Simulation summary

Calculations on hexagonal Mg3PtPd2Ga3 in P-62m, #189 with r2SCAN meta-GGA yield an a-axis lattice constant of 6.929 Å, a c of 3.636 Å, a D_calc of 7.577 g cm⁻³, a mean nearest-neighbour distance of 2.642 Å and a closest atom–atom distance of 2.579 Å.
With r2SCAN meta-GGA, we obtain for cadmium substituting for indium (site 1 of 2) in orthorhombic InGaAs2 in Pmm2, #25 (1 in 6) an a-axis lattice constant of 4.128 Å, a b-axis lattice constant of 12.55 Å, a c of 5.893 Å, an average distance from the dopant site to its 4 nearest neighbors of 2.609 Å and a relative change in volume per atom of -0.302 %.
Calculations on orthorhombic Ti3Ni2Si3 in Cmcm, #63 with r2SCAN meta-GGA yield an a-axis lattice constant of 3.695 Å, a b-axis lattice constant of 9.551 Å and a c of 12.27 Å.
With r2SCAN+D3(BJ), we obtain for trigonal Ag2RhBr6 in P-31m, #162 an a-axis lattice constant of 6.779 Å and a c of 6.023 Å.
Calculations on Hf2Ge in I4/mcm with r2SCAN meta-GGA yield an a-axis lattice constant of 6.596 Å and a c of 5.266 Å. Measurements on it find a = 6.596, c = 5.291 Å (polycrystal, X-ray powder diffraction).
Calculations on germanium substituting for indium in cubic NbMn4In in F-43m, #216 (1 in 4) with DFT (PBEsol) yield an a-axis lattice constant of 6.750 Å, an average distance from the dopant site to its 16 nearest neighbors of 2.800 Å and a relative change in volume per atom of -1.452 %.
With HSE06 hybrid DFT, we obtain for monoclinic lutetium disilicate in P2_1/m, #11 an a-axis lattice constant of 5.021 Å, a b-axis lattice constant of 7.928 Å and a c of 7.279 Å.
With r2SCAN meta-GGA, we obtain for rhombohedral Sc4IrCoNi2 in R-3m, #166 an a-axis lattice constant of 4.462 Å, a c of 21.85 Å, a D_calc of 7.250 g cm⁻³, a mean nearest-neighbour distance of 2.696 Å and a closest atom–atom distance of 2.689 Å.
With r2SCAN meta-GGA, we obtain for monoclinic AgPbAsS3 in P2_1/c, #14 an a-axis lattice constant of 6.046 Å, a b-axis lattice constant of 12.68 Å, a c of 7.413 Å and a ∠(a, c) of the conventional cell of 90.13 degrees. When it is measured, a = 5.985 Å (back-reflection Weissenberg XRD, on the paper's own axes).
With DFT (PBEsol), we obtain for a (101) film of SmVO4 (about 9 Å thick) an a-axis lattice constant of 5.080 Å, a b-axis lattice constant of 6.712 Å, a mean nearest-neighbour distance of 1.806 Å and a thickness t measured between outermost atomic centres of 8.142 Å.
Calculations on cubic Rb2SeCl6 in Fm-3m, #225 with r2SCAN meta-GGA yield an a-axis lattice constant of 10.08 Å. In experiments on Rb2SeCl6 (Fm-3m), a = 10 Å (K2PtCl6 type (J1_1)).
With r2SCAN meta-GGA, we obtain for sulfur substituting for nitrogen (site 2 of 2) in triclinic MgSc3N in P1, #1 (1 in 6) an a-axis lattice constant of 3.264 Å, a b-axis lattice constant of 5.678 Å, a c of 10.75 Å, an average distance from the dopant site to its 6 nearest neighbors of 2.434 Å and a relative change in volume per atom of 3.215 %.
With HSE06 hybrid DFT, we obtain for SrCaZnN2 in I4mm an a-axis lattice constant of 3.728 Å, a c of 12.70 Å, a D_calc of 4.160 g cm⁻³, a mean nearest-neighbour distance of 2.079 Å and a mean interatomic distance between strontium and its 5 nearest neighbouring atoms of 2.614 Å.
Calculations on rhombohedral Ir3S8 in R-3, #148 with r2SCAN meta-GGA yield an a-axis lattice constant of 7.987 Å and a c of 9.969 Å.
With HSE06+D3, we obtain for MgSb2F8 in C2/m an a-axis lattice constant of 9.304 Å, a b-axis lattice constant of 6.925 Å, a c of 5.161 Å, a D_calc of 4.401 g cm⁻³, a mean nearest-neighbour distance of 1.996 Å and a ∠(a, c) of the conventional cell of 107.7 degrees.
With r2SCAN meta-GGA, we obtain for alpha-cristobalite germanium(IV) oxide an a-axis lattice constant of 4.983 Å and a c of 7.114 Å. As measured, GeO2 (P41212) has a = 4.99, c = 7.06 Å (α-cristobalite type).